Computed values

| Formula | Symmetry | System | Theory | Remark | Result | experiment |
|---|---|---|---|---|---|---|
| AuGaSe2 | C2 | - | DFT (PBEsol) | doubtful | hole mass (harmonic mean over directions) 1.406 m_e | - |
| MgCdZn3S5 | R3m | - | r²SCAN+D3(BJ) | - | calculated smallest direct gap 2.356 eV | - |
| Fr2Tl3InCl6 (francium thallium indium chloride) | Amm2 | - | DFT (PBEsol) | doubtful: the cells may differ in a second way, such as a distortion that only some of them made, so their differences needn't come from the stated change | highest zone-centre vibration of the computed cell 156.3 cm⁻¹ | - |
| SnGeSTe | R3m | - | mTASK | - | calculated smallest direct gap 0.537 eV | - |
| Sr2Pd2Mn2Si3Ge | C2 | - | DFT (PBEsol) | - | net moment 0.56 μB per atom | - |
| SiCl3 | R-3 | - | HSE06+D3 | - | lowest optical phonon at the zone centre (negative if imaginary) 25.29 cm⁻¹ | - |
| Sc2NbB6 (scandium niobium boride) | P6/mmm | - | DFT (PBEsol) | - | elastic constant C33 430.9 GPa; elastic constant C44 251.1 GPa; Poisson's ratio (Hill average) 0.119; longitudinal speed of sound in a polycrystal 10.74 km/s; transverse speed of sound in a polycrystal 7.066 km/s; elastic Debye temperature 1090 K | - |
| cubic caesium silver bismuth bromide | - | external pressure of 4 GPa | DFT (PBEsol) | - | elastic constant C44 8.55 GPa; Poisson's ratio (Hill average) 0.360; longitudinal speed of sound in a polycrystal 3.434 km/s; transverse speed of sound in a polycrystal 1.608 km/s; elastic Debye temperature 170.9 K | Cs2AgBiBr6 (Fm-3m) at ambient pressure: C44 10.1 GPa (single crystal, 293 K, Brillouin light scattering) |
| RbCl | P63/mmc | - | BLYP | - | energy relative to the rocksalt structure 31.23 meV/atom | - |
| YPSe4 | P-1 | external pressure of 0.5 GPa | rVV10 | without LO-TO splitting | top optical phonon 431 cm⁻¹ | - |
| ScIn6GaN8 (scandium indium gallium nitride) | P3m1 | - | MGGAC | - | calculated band gap 0.74 eV | - |
| CdZn3Se3Te | R3m | - | r2SCAN meta-GGA | - | density 5.451 g/cm³; mean distance to the nearest neighbour 2.488 Å; lattice constant a 4.164 Å; lattice constant c 40.96 Å; mean distance from the Cd site to its 4 nearest neighbours 2.666 Å | - |
| CsHg4P2As | P4/mmm | - | SG4 | - | elastic constant C44 6.99 GPa; Poisson's ratio (Hill average) 0.356; longitudinal speed of sound in a polycrystal 2.070 km/s; transverse speed of sound in a polycrystal 0.979 km/s; elastic Debye temperature 110.6 K | - |
| BaMg2AuAg intermetallic | Fmm2 | - | rVV10 | - | density of states within about 0.4 eV of the Fermi level 0.524 states/eV per atom | - |
| Ca3Al4Zn2 | P-62m | on the lattice of Ca3Al4Sn2 | HISS | - | calculated band gap 0.00 eV | - |
| TiMo3Si2C6 | P3m1 | -1.5% strain applied along the [0001] axis | HISS+SOC | - | density of states within about 0.4 eV of the Fermi level 0.281 states/eV per atom; energy relative to the unstrained cell 2.950 meV/atom; uniaxial stress, positive in tension -5.433 GPa | - |
| RbCsMgBr4 (rubidium cesium magnesium bromide) | I4mm | - | r²SCAN+D3(BJ) | doubtful | hole mass (harmonic mean over directions) 2.349 m_e | - |
| BN (boron nitride) | Fmm2 | [001]–[010] shear strain: +5.4% | vdW-DF3-opt2 | without LO-TO splitting | top optical phonon 1350 cm⁻¹ | unstrained BN (hexagonal, AA' stacking, P63/mmc): highest zone-centre phonon 1367 cm⁻¹ (infrared spectroscopy) |
| Ti6Mo2CuNi3 | I4mm | - | HSEsol | - | calculated band gap 0.00 eV | - |
| Zr2Ag3Ge | Pmm2 | - | HSE06 hybrid DFT | - | density of states within about 0.2 eV of the Fermi level 0.305 states/eV per atom | - |
| W2Se3Te | P3m1 | +3% biaxial strain in the (0001) plane | M06-SX | - | calculated smallest direct gap 1.177 eV | - |
| RuRh5 intermetallic | P2/m | - | HSE06 hybrid DFT | - | calculated band gap 0.00 eV | - |
| NiAl7 intermetallic | Fm-3m | - | HSE06 hybrid DFT | doubtful: it includes the strain energy of another functional's geometry | energy of formation -0.11 eV per atom | - |
| Hf2Mo3VC6 (hafnium molybdenum vanadium carbide) | P3m1 | - | SG4 | - | density of states within about 0.4 eV of the Fermi level 0.438 states/eV per atom | - |
| Pb2AlTaO6 (lead aluminum tantalum oxide) | Fm-3m | - | DFT-LDA | - | energy of formation -2.67 eV per atom | - |
| Zn2GeTe4 | I-42m | - | DFT (PBEsol) | - | volume 29.7 Å³ per atom | - |
| Ba4As2ClBr | P2/m | - | HSE12s | doubtful | hole mass (harmonic mean over directions) 1.345 m_e | - |
| B3N2P | I-4m2 | at 6 GPa | DSH | - | calculated smallest direct gap 2.679 eV | - |
| MoRu3 intermetallic | Pmmn | - | r²SCAN+D3(BJ)-ATM | - | volume 13.9 Å³ per atom | - |
| Pb5C4Ge | Cm | - | PET-OMAD-S (machine-learned potential) | - | volume 20.4 Å³ per atom | - |
| MgGa2Se4 (magnesium gallium selenide) | I-42m | lattice fixed to that of MgAl2Se4 | EV93 | - | calculated smallest direct gap 1.812 eV | unstrained MgGa2Se4 (defect chalcopyrite-like, tetragonal, I-4): band gap 2.96 eV (powder, 300 K, UV-Vis-NIR diffuse reflectance) |
| Zn2SnSiAs4 | I-42m | external pressure of 1 GPa | PBEsol+SOC | - | calculated band gap 0.00 eV | - |